First-principles data

monoclinic LaCN2F [No. 11] by PET-OMAD-S (machine-learned potential) -> volume 13.7 A^3/atom
hexagonal nickel germanide (NiGe) [No. 191] by PET-OMat-S (machine-learned potential) -> volume 14.4 A^3/atom; vs measured: NiGe (Pnma): volume = 13.40 Å³/atom (diffraction)
trigonal Ba3AsPS8 [No. 156] by PBEsol+D3(BJ) -> volume 24.4 A^3/atom
orthorhombic KNa2P [No. 59] by HSE06 -> volume 28.1 A^3/atom
CaPtSiGe2 [I4mm] by PBEsol -> volume 18.8 A^3/atom
rhombohedral tungsten disulfide (WS2) [No. 166] by rev-vdW-DF2 -> volume 17.7 A^3/atom; vs measured: WS2 (R3m): volume = 17.74 Å³/atom (diffraction)
hexagonal Sc3Sn5 [No. 189] by r2SCAN -> volume 24.3 A^3/atom
monoclinic ordered Ge0.8Si0.2 [No. 12] by r2SCAN -> volume 22.2 A^3/atom
trigonal MgBe2P2 [No. 164] by SevenNet-l3i5 (machine-learned potential) -> volume 14.4 A^3/atom
monoclinic PtNi3Si4 [No. 11] by r2SCAN -> volume 12.7 A^3/atom
Cs2TeO4 [I4/mmm] by MACE-MPA-0 (machine-learned potential) -> volume 20.2 A^3/atom
monoclinic In2AlGaSe3Te [No. 6] by HSE06+D3(BJ) -> volume 27.0 A^3/atom
orthorhombic Ti3InO [No. 63] by PBEsol -> volume 14.6 A^3/atom
tetragonal Ti2Nb5Pd [No. 139] by PET-MAD-S 1.6 (machine-learned potential) -> volume 17.2 A^3/atom
Rb4ICl7 [Amm2] by PBEsol -> volume 36.7 A^3/atom
monoclinic La2Co7PtSi2 [No. 12] by PBEsol -> volume 14.1 A^3/atom